Q: What does r²SCAN+rVV10 give for InSbSe (space group P-3m1, No. 164)?
A: The volume is 31.6 Å³/atom.

Q: What does r²SCAN+rVV10 give for BaMg2S3 (barium magnesium sulfide) (space group Immm, No. 71)?
A: The volume is 22.8 Å³/atom.

Q: What does r2SCAN meta-GGA give for ordered Hg0.25Zn0.75O (space group Pmn21, No. 31)?
A: The mass that the first step gives off as O2 is 3.5 %.

Task: estimate the r2SCAN meta-GGA result for ScMg5 (space group P-62m).
Answer: volume 22.9 Å³/atom

Q: What does r²SCAN+U give for a neutral O vacancy in Li4MnW3O12 (space group P1) (O-rich)?
A: The formation energy is 2.93 eV.

Q: What does BEEF-vdW, on RPBE's structures give for the (111) surface plane of CrMn2AlB4 (chromium manganese aluminum boride) (space group Pmmm, No. 47)?
A: The adsorption energy of H by BEEF-vdW is -0.33 eV.

Q: What does r²SCAN+D4 give for Y3N2 (yttrium nitride) (space group P-3m1, No. 164)?
A: The bulk modulus is 105 GPa.

Task: estimate the r2SCAN meta-GGA result for Ir3Si2 (iridium silicide) (space group Pnma, No. 62).
Answer: magnetic moment 0.00 μB/atom

Q: What does HSE06 hybrid DFT give for YGG (Ga5Y3O12)?
A: The volume is 11.6 Å³/atom.
In experiments on it, the volume is 11.55 Å³/atom (diffraction).

Task: estimate the r²SCAN+rVV10 result for CdAg2GeTeSe3 (space group Cm, No. 8).
Answer: volume 27.2 Å³/atom

Task: estimate the rev-vdW-DF2 result for Ho2Te5 (holmium telluride) (space group Cmcm, No. 63).
Answer: density 7.90 g/cm³, energy above competing phases 4 meV/atom and states at Fermi level 0.18 per eV per atom

Q: What does r²SCAN+rVV10 give for PdPtTe3 (palladium platinum telluride) (space group R-3m, No. 166)?
A: The shear modulus is 32 GPa and the Young's modulus is 82 GPa.

Task: estimate the r2SCAN meta-GGA result for the (100) surface plane of Ba3SiO5 (space group I4/mcm, No. 140).
Answer: surface energy 0.78 J/m2

Task: estimate the r2SCAN meta-GGA result for the Hf-Ta-Re compound HfTaRe (space group P4/nmm, No. 129) (remark: the magnetic order is undecided).
Answer: largest atomic moment 0.27 μB, magnetisation 0.00 T, size of the spin polarisation at Fermi level 0.00 % and lead of parallel spins over the best other order -1 meV per magnetic atom

Q: What does HSE06 hybrid DFT give for ordered Mg0.2Zn0.8Te (space group P3m1, No. 156)?
A: The calculated band gap is 2.29 eV.

Q: What does r²SCAN+rVV10 give for RbBa2As5 (space group Cmc21)?
A: The density is 5.00 g/cm³, the energy above competing phases is -11 meV/atom and the cohesive energy is 3.48 eV/atom.